How well do first-principles methods describe LuAu3Al7 (R-3c)?

Volume
- calculated, r2SCAN: 17.61 Å³/atom
- calculated, MACE-MPA-0 (machine-learned potential): 17.9 Å³/atom
- calculated, PET-OMat-S (machine-learned potential): 17.93 Å³/atom
- calculated, PBE: 18 Å³/atom
- measured: 17.52 Å³/atom (diffraction)

Lattice constant c
- calculated, PBE: 21.06 Å
- calculated, r2SCAN: 20.89 Å
- measured: 20.913 Å (diffraction)

Lattice constant a
- calculated, r2SCAN: 8.014 Å
- calculated, PBE: 8.07 Å
- measured: 7.991 Å (diffraction)